Simulation summary

Q: What does LDA give for the Ni-Cu-Sn compound Ni3Cu3Sn2 (R3m) (at p = 3 GPa)?
A: The mean density of states in a window of roughly ±0.2 eV centred on EF is 0.430 states/eV per atom.

Task: estimate the PBEsol result for the Co-Rh-Pt compound Co2RhPt (P3m1).
Answer: magnetization M 1.1 μ_B/atom

Task: estimate the LDA result for ordered Sn0.5Ge0.5S1.75Se0.25 (P3m1).
Answer: calculated band gap Eg 0.0 eV

Q: What does PBEsol give for lead bismuth titanium oxide (PbBi2TiO6) (R3)?
A: The softest optical mode frequency at q = 0 (negative if unstable) is 77.31 cm^-1, the average high-frequency dielectric constant is 7.645, the polarization-averaged long-wavelength refractive index is 2.765 and the birefringence n∥ − n⊥ relative to the optic axis is -0.224.

Task: estimate the LDA result for rubidium niobium oxide (RbNb2O6) (Fd-3m) (at the lattice parameters of RbW2O6).
Answer: mean density of states in a window of roughly ±0.4 eV centred on EF 0.535 states/eV per atom

Q: What does LDA give for antifluorite potassium telluride (+1% (110) biaxial strain)?
A: The atomic volume is 42 Å³/atom.
When unstrained K2Te (Fm-3m) is measured, the volume is 46.50 Å³/atom (diffraction).

Q: What does r2SCAN give for the Ru-Cu-Al compound RuCu9Al2 (P-3m1) (at p = 7.5 GPa)?
A: The mean density of states in a window of roughly ±0.4 eV centred on EF is 0.439 states/eV per atom.

Task: estimate the rev-vdW-DF2 result for Sn2NF (Pmn21) (-1% uniaxial strain along [100]).
Answer: atomic volume 19 Å³/atom

Q: What does r2SCAN give for a two-dimensional structure of indium(I) iodide (remark: doubtful: it includes the strain energy of another functional's geometry)?
A: The E_form is -0.6 eV per atom.

Q: What does PBEsol give for MgO (Pm-3n) (remark: doubtful: it includes the strain energy of another functional's geometry)?
A: The energy relative to wurtzite is 80.58 meV/atom.

Q: What does r2SCAN give for Sc3LuN (Pm-3m)?
A: The atomic volume is 20 Å³/atom.

Task: estimate the PBE+U result for strontium nickel aluminum oxide (Sr2NiAl3O8) (P2_1).
Answer: atomic volume 14 Å³/atom

Task: estimate the LAK result for ordered In0.5Al0.5As0.5Sb0.25P0.25 (P1) (P1 configuration, 56% heteroatomic pairs).
Answer: calculated band gap Eg 1.1 eV

Q: What does PBEsol give for Al4N3F3 (C2)?
A: The hole conductivity effective mass (directional harmonic mean) is 1.919 m₀.

Task: estimate the revTPSS result for scandium gallium oxide (Sc3GaO6) (R3) (-1.5% (11-20) biaxial strain) (remark: doubtful).
Answer: hole conductivity effective mass (directional harmonic mean) 1.285 m₀

Q: What does r2SCAN give for the Na-Zn-Sn compound Na6ZnSn2 (C2/m)?
A: The atomic volume is 28 Å³/atom.
Measurements on it find a volume of 28.26 Å³/atom (293 K, diffraction).

Task: estimate the PBEsol result for rock salt lanthanum antimonide.
Answer: mean density of states in a window of roughly ±0.2 eV centred on EF 0.156 states/eV per atom, mean Fermi speed 5.184 10⁵ m/s, Voigt–Reuss–Hill shear modulus 31.06 GPa, aggregate Young's modulus Y (VRH) 78.94 GPa, elastic stiffness constant C11 144.1 GPa and elastic stiffness constant C12 13.99 GPa

Q: What does PBE give for zinc blende beryllium selenide (F-43m)?
A: The calculated min. direct gap is 4.246 eV.
As measured, it has a smallest direct gap of 5.5 eV (zincblende, direct gap at zone centre).

Q: What does SCAN give for vanadium mononitride (Fm-3m) (at the lattice parameters of NbN)?
A: The mean density of states in a window of roughly ±0.2 eV centred on EF is 1.109 states/eV per atom, the spin polarisation near the Fermi level is 87.67 % and the max. atomic spin moment ms is 1.823 Bohr magnetons.

Task: estimate the MACE-MPA-0 (machine-learned potential) result for AlB3As4 (P-43m).
Answer: atomic volume 16 Å³/atom

Task: estimate the MACE-MPA-0 (machine-learned potential) result for Cu3Sb2P4 (P-43m).
Answer: E_form 0.3 eV per atom

Q: What does optB88-vdW give for B1 indium(III) nitride?
A: The atomic volume is 13 Å³/atom.
As measured, InN (P63mc) has a volume of 15.39 Å³/atom (diffraction).

Q: What does PET-MAD-S 1.6 (machine-learned potential) give for cesium gallium oxide (CsGaO2) (Fd-3m) (at p = 5 GPa)?
A: The atomic volume is 18 Å³/atom.

Task: estimate the PBE result for PbSiGe2 (R3m) (-2% biaxial strain in the (11-20) plane).
Answer: cell parameter along the c axis 20.69 Å, D_calc 5.956 g/cm3, average nearest-neighbour interatomic distance 2.488 Å, shortest Si–X distance (X in the first shell) 2.394 Å, longest Si–neighbour distance in the first coordination sphere 2.541 Å and strain perpendicular to the (11-20) plane 1.442 %

Task: estimate the PET-OMat-S (machine-learned potential) result for the Fe-Co-Ni compound FeCo2Ni (C2/m).
Answer: softest optical mode frequency at q = 0 (negative if unstable) 118.9 cm^-1

Q: What does PBEsol give for barium titanium tin oxide (Ba2TiSnO6) (P4/mmm) (-1.6% (100) biaxial strain)?
A: The strain-induced change in total energy is 7.874 meV/atom and the mean in-plane stress (negative in compression) is -5.841 GPa.

Task: estimate the TASK result for ordered MoS0.5SeTe0.5 (P3m1) (-2.25% uniaxial strain parallel to [0001]).
Answer: calculated band gap Eg 0.3 eV

Task: estimate the PBEsol result for Ge3Hf3N8 (P-6) (-3% biaxial strain in the (0001) plane, other dimensions held).
Answer: hole conductivity effective mass (directional harmonic mean) 1.236 m₀

Task: estimate the PBEsol result for ordered LiTa0.5Nb0.5O3 (R3) (at p = 4.5 GPa).
Answer: volumetric change -3.317 %

Task: estimate the HSE06 result for scandium gallium aluminum nitride (Sc3Ga2AlN6) (P3m1) (-1.5% (0001) biaxial strain).
Answer: calculated band gap Eg 3.8 eV

Task: estimate the PBE result for SnAl2 (Immm) (at 4 GPa).
Answer: mean density of states in a window of roughly ±0.2 eV centred on EF 0.431 states/eV per atom and mean Fermi speed 14.45 10⁵ m/s

Task: estimate the PBE result for ordered Cd0.5Zn0.5Se0.5Te0.5 (P3m1).
Answer: atomic volume 29 Å³/atom